Task: estimate the GFN1-xTB (tight binding) result for trigonal ordered NbS0.5Se1.5 (space group P3m1, trigonal) (remark: without LO-TO splitting).
Answer: maximum zone-center phonon frequency (no LO-TO splitting) 319 cm⁻¹

Task: estimate the DFT (PBE) result for rhombohedral thulium iron cobalt carbide (TmFe6Co6C6) (space group R-3m, rhombohedral).
Answer: unit-cell edge length a 9.248 Å and unit cell dimension c 7.297 Å

Experimentally, Ge2Sb2Te5 (trigonal, P-3m1) has a density of 6.441 g/cm³ (X-ray density).
Q: What does DFT (r2SCAN) give for Ge2Sb2Te5 (space group Cm)?
A: The unit-cell edge length a is 13.60 Å, the cell length b is 6.083 Å, the unit cell dimension c is 9.575 Å, the density is 5.957 g/cm³, the average nearest-neighbour interatomic distance is 2.818 Å and the angle between the a and c axes of the conventional cell is 133.7 deg.

Task: estimate the MACE-MPA-0 (machine-learned potential) result for trigonal Ga2Al4PAs5 (space group P3m1, trigonal).
Answer: bulk elastic modulus 79 GPa

Task: estimate the DFT (PBEsol) result for tetragonal In4AsPN2 (space group P-42m, tetragonal).
Answer: elastic tensor component C44 38.14 GPa, ν_H 0.340, hardness (Vickers, empirical estimate) 4.695 GPa, polycrystalline P-wave velocity 4.631 km/s, S-wave velocity of the polycrystalline material 2.279 km/s and Debye temperature from elastic constants 278.1 K

Q: What does r²SCAN+D3(BJ) give for monoclinic As2Se3 (space group C2/m, monoclinic) (keeping the As2Te3 lattice) (remark: without LO-TO splitting)?
A: The maximum zone-center phonon frequency (no LO-TO splitting) is 253 cm⁻¹.

Task: estimate the MACE-MPA-0 (machine-learned potential) result for tetragonal P2O2Se (space group I4/mmm, tetragonal).
Answer: minimum optical phonon frequency ω_min at the Γ point (imaginary modes negative) -377.1 cm⁻¹

Q: What does DFT (PBE) give for ScTaO4 (space group Cmc21) (+1.6% biaxial strain in the (100) plane, other dimensions held)?
A: The strain-induced change in total energy is 4.508 meV/atom and the half-trace of the in-plane stress tensor (compression negative) is 3.908 GPa.

Q: What does DFT (PBEsol) give for D022 NbAl3 (space group I4/mmm)?
A: The volume is 15.6 Å³/atom.

Task: estimate the DFT (PBEsol) result for monoclinic In2GaPAs2 (space group Cm, monoclinic).
Answer: formation energy from the elements -0.23 eV atom⁻¹

Q: What does rev-vdW-DF2 give for monoclinic TaVRe2 intermetallic (space group P2/m, monoclinic) (keeping the TaNbRe2 lattice)?
A: The density of states within about 0.2 eV of the Fermi energy is 0.621 states/eV per atom and the average v_F is 5.103 10⁵ m/s.

Experimentally, unstrained AlAs (F-43m) has a volume of 22.67 Å³/atom (diffraction).
Q: What does DFT (r2SCAN) give for cubic AlAs (-1.5% biaxial strain parallel to (001))?
A: The volume is 22.6 Å³/atom.

Q: What does HSEsol give for trigonal ordered GeS1.5Se0.5 (space group P3m1, trigonal) (keeping the Sn2S3Se lattice) (remark: doubtful: the step to a band edge, which was taken from another method's bands, may not hold here)?
A: The calculated E_g (direct) is 0.853 eV.

Q: What does SevenNet-l3i5 (machine-learned potential) give for hexagonal CoCu intermetallic (space group P-6m2, hexagonal) (-1.6% biaxial strain parallel to (11-20))?
A: The volume is 11.3 Å³/atom.

Task: estimate the LDA+U result for a sheet of MgCdCl4.
Answer: calculated band-gap energy 4.05 eV

Q: What does DFT (PBEsol) give for orthorhombic barium phosphide (Ba5P4) (space group Pnma, orthorhombic) (+1.6% [001] uniaxial strain, lateral dimensions fixed) (remark: doubtful)?
A: The effective mass of electrons is 1.45 m0.

Q: What does DFT-LDA give for rhombohedral ZnSiO3 (space group R32, rhombohedral) (uniaxially strained by +2.4% along [0001])?
A: The effective mass of electrons is 0.33 m0.

Task: estimate the MACE-MPA-0 (machine-learned potential) result for IrSnO4 (space group Cmmm).
Answer: volume 12.0 Å³/atom

Experiment gives Co (Fm-3m) a Young's modulus of 199.7 GPa (β (fcc), 298 K) and a C11 of 225 GPa (298 K). Experiment gives Co (ε, hcp, P63/mmc) a shear modulus of 77.3 GPa.
Task: estimate the optB86b-vdW result for Co (space group Fm-3m).
Answer: density of states within about 0.2 eV of the Fermi energy 1.170 states/eV per atom, average v_F 3.680 10⁵ m/s, spin polarisation near the Fermi level -74.80 %, isotropic shear modulus μ (Hill approximation) 107.8 GPa, VRH-averaged elastic modulus E 279.4 GPa and elastic tensor component C11 312.1 GPa

Task: estimate the DFT (r2SCAN) result for monoclinic ordered LaTa0.5Nb0.5O4 (space group C2, monoclinic) (-1.5% biaxial strain parallel to (100)).
Answer: volume 13.6 Å³/atom

Q: What does LAK give for MnP-type FeAs (space group Pnma, orthorhombic) (+0.75% biaxial strain parallel to (100))?
A: The net spin moment is 0.00 Bohr magnetons per atom.

Q: What does DFT (PBEsol) give for ScGaZnO4 (space group R3m) (remark: without LO-TO splitting)?
A: The maximum zone-center phonon frequency (no LO-TO splitting) is 647 cm⁻¹.

Task: estimate the WC result for wurtzite CdTe.
Answer: minimum optical phonon frequency ω_min at the Γ point (imaginary modes negative) 25.52 cm⁻¹

Q: What does PET-OMAD-S+D3(BJ) (machine-learned potential) give for Janus SnSSe?
A: The volume is 22.3 Å³/atom.